| compound | space group | system | functional | computed band gap [eV] | expt. |
|---|---|---|---|---|---|
| rock-salt CaTe | Fm-3m | on the r2SCAN+rVV10 structure | QSGW | 3.48 | optical gap = 4.1 eV |
| Na2ZnGe2S6 | Cc | - | HSE06 | 3.50 | band gap = 3.25 eV |
| InSb2S4Cl | C2/m | - | HSE06 | 2.30 | band gap = 1.8 eV (UV-vis diffuse reflectance) |
| matlockite-type BaClF | - | - | HSE06 | 6.84 | - |
| α-Al2O3 | R-3c | on the r2SCAN structure | DD-RSH-CAM | 10.07 | band gap = 8.8 eV (α, direct) |
| β-NaFeO2 | - | - | HSE06 | 4.65 | - |
| delta-CsPbI3 | Pnma | on the r2SCAN+rVV10 structure | evGW0 | 4.14 | - |
| Na2Ti3O7 | P2_1/m | structure relaxed at the r²SCAN level | HSE06 with spin-orbit coupling | 4.82 | optical gap = 3.7 eV (pristine, undoped, UV-vis diffuse reflectance) |